[AM05] chalcopyrite magnesium silicon diphosphide, rhenium at the magnesium position, site fraction 1/16: net spin moment of the cell = 0.998 μB, largest spin moment on one atom = 0.401 μB
[optB88-vdW] (11-20) Ir3Co surface (space group P-6m2, No. 187), film thickness 5.4 Å: magnetic moment = 0.50 μB per atom
[PET-OMat-S (machine-learned potential)] LaPt4CuGa2 (space group C2/m): volume = 17.8 Å³ per atom
[PBEsol] (1 0 0) Sr2TiO3F2 surface (space group P4/nmm, No. 129), film thickness 5.6 Å: computed band gap = 2.87 eV; vs measured: bulk Sr2TiO3F2 (P4/nmm): band gap = 3.36 eV (powder, 295 K, diffuse reflectance)